First-principles data

According to GW (G0W0 from PBEsol), SrCaZrPbO6 in R3 has a calculated direct band gap of 3.745 eV.
According to DD-r2SCANH, In2Ga2SSe3 in Pm (-3% biaxial strain in the (001) plane) has a calculated direct band gap of 2.414 eV.
At the HISS level, BaAg₂SiSe₄ in No. 121 (under biaxial strain of +1.5% in the (001) plane) shows a calculated direct band gap of 2.255 eV, an elastic strain energy of 2.850 meV per atom and a mean biaxial stress (tension positive) of 1.157 GPa.
At the DFT-r2SCAN level, CsK₃Cl₄ in No. 65 (under biaxial strain of +1.5% in the (010) plane) shows a calculated direct band gap of 5.498 eV.
At the DFT-r2SCAN level, Au3TaSeTe3 in R3m shows a calculated direct band gap of 1.513 eV.
At the HSE06+D3(BJ) level, ZrSn₂S₂Se₄ in No. 156 shows a calculated direct band gap of 1.556 eV.
At the M06 level, Ag₂CdSiS₃Te in No. 8 shows a calculated direct band gap of 2.216 eV.
According to DFT-HSE06, LaAgMo2O8 in I-4 (+3% biaxial strain in the (001) plane, other dimensions held) has a calculated direct band gap of 4.248 eV.
According to DFT-HSE06, NaAg₄Br₅ in No. 139 has a calculated direct band gap of 3.543 eV.
According to DFT-PBEsol, CdAl₂Se₄ in No. 121 has a calculated direct band gap of 1.711 eV. When CdAl2Se4 (I-4) is measured, the band gap is 3.08 eV (13 K, optical energy gap).
According to DFT-HSE06, Cs₂BiOF₅ in No. 107 has a calculated direct band gap of 3.652 eV.
At the DFT (LDA) level, PbHgSSe in P63mc (at 1 GPa) shows a calculated direct band gap of 0.779 eV.
According to DD-r2SCANH, CsI₂ in No. 12 (under biaxial strain of +1% in the (100) plane) has a calculated direct band gap of 3.297 eV.
According to DFT-PBEsol, Mg₃Se₂Te in No. 119 has a calculated direct band gap of 2.028 eV.
At the PBEsol+D3(BJ)+SOC level, BeTe in No. 216 (ε_[110] = -0.75%, uniaxial) shows a calculated direct band gap of 3.179 eV. Experiment gives unstrained BeTe (F-43m) a smallest direct gap of 4.1 eV (298 K).
According to DFT-HSE06, In₂Ga₃As₃P₂ in No. 160 has a calculated direct band gap of 0.814 eV and a directionally averaged hole effective mass (harmonic mean) of 0.171 m_0.
At the EV93 level, BaZnOS in No. 63 shows a calculated direct band gap of 2.953 eV.
According to B3PW91, Ga2AlBAs4 in P-42m has a calculated direct band gap of 2.027 eV.
At the DFT-HSE06 level, Be2Cd2SeTe3 in Amm2 shows a calculated direct band gap of 1.881 eV.
According to DFT-HSE06, MgPb₃SnS₅ in No. 160 (-3.6% axial strain along [0001] at fixed cross-section) has a calculated direct band gap of 0.532 eV, an elastic strain energy of 9.922 meV per atom and a uniaxial tensile stress (negative in compression) of -3.667 GPa.
According to HISS, Fr₂BaSrF₆ in No. 225 has a calculated direct band gap of 8.409 eV.
According to DFT-HSE06, LaScO₃ in No. 187 (in the LaYO₃ lattice) has a calculated direct band gap of 3.273 eV. As measured, unstrained LaScO3 (Pnma) has a band gap of 6.0 eV (onset of optical conductivity).
At the DFT-HSE06 level, YSc₂In₂N₅ in No. 8 (under biaxial strain of +4.5% in the (001) plane) shows a calculated direct band gap of 2.409 eV.
At the DD-r2SCANH level, AgTlGeF₆ in No. 149 shows a calculated direct band gap of 8.015 eV.